{"formula": "CoPd2Be3", "sg": "No. 123", "xc": "r²SCAN", "E_form [eV/atom]": -0.47}
{"formula": "RbNa2AuS2", "sg": "C2/c", "xc": "HSE", "energy above the convex hull of competing phases [meV atom⁻¹]": -1}
{"formula": "La2CCl", "sg": "No. 166", "xc": "GGA-PBE", "magnetic moment [μ_B/atom]": 0.00}
{"formula": "PbF2 (lead(II) fluoride)", "sg": "No. 225", "xc": "r2SCAN+rVV10", "V/N [Å³/atom]": 17.1, "experimental value": "volume = 18.02 Å³/atom (diffraction)"}
{"formula": "CaSiN2 (calcium silicon nitride)", "sg": "No. 92", "xc": "HSE", "E_form [eV/atom]": -1.28}
{"formula": "Mg3CrSe4", "sg": "Pm-3m", "xc": "r²SCAN", "ρ [g cm⁻³]": 4.56, "energy above the convex hull of competing phases [meV atom⁻¹]": 21, "energy of cohesion [eV/atom]": 3.61, "Fermi-level density of states [per eV per atom]": 0.10}
{"formula": "PbSn2BrF5", "sg": "No. 99", "xc": "r2SCAN+rVV10", "E_form [eV/atom]": -2.23}
{"formula": "CrSI", "sg": "No. 59", "xc": "HSE", "theoretical direct band gap [eV]": 1.52}
{"formula": "MgPdBr6", "sg": "No. 34", "xc": "r2SCAN+rVV10", "magnetic moment [μ_B/atom]": 0.00}
{"formula": "ClF5 (chlorine pentafluoride)", "sg": "No. 79", "xc": "r2SCAN+rVV10", "V/N [Å³/atom]": 13.1}
{"formula": "CsAlCl4", "sg": "Pnma", "xc": "r2SCAN+rVV10", "ρ [g cm⁻³]": 2.69, "energy above the convex hull of competing phases [meV atom⁻¹]": -51, "energy of cohesion [eV/atom]": 3.77}
{"formula": "Cs2TlMoF6", "sg": "No. 225", "xc": "r²SCAN", "E_form [eV/atom]": -2.70}
{"formula": "Rb2MgH4", "sg": "Pnma", "xc": "r²SCAN", "ε∞ (r2SCAN)": 2.68}
{"formula": "PbSnS2", "sg": "P21/m", "xc": "HSE", "theoretical direct band gap [eV]": 1.56}
{"formula": "Fe3Ni4As4", "sg": "No. 215", "xc": "r²SCAN", "maximum local magnetic moment [μB]": 3.21, "Js [T]": 0.84, "magnitude of the spin polarisation P at the Fermi energy [%]": 99, "energetic preference for ferromagnetism over the lowest-lying alternative ordering [meV per magnetic atom]": 36}
{"formula": "B3O4F", "sg": "Cmc21", "xc": "r2SCAN+rVV10", "V/N [Å³/atom]": 11.7}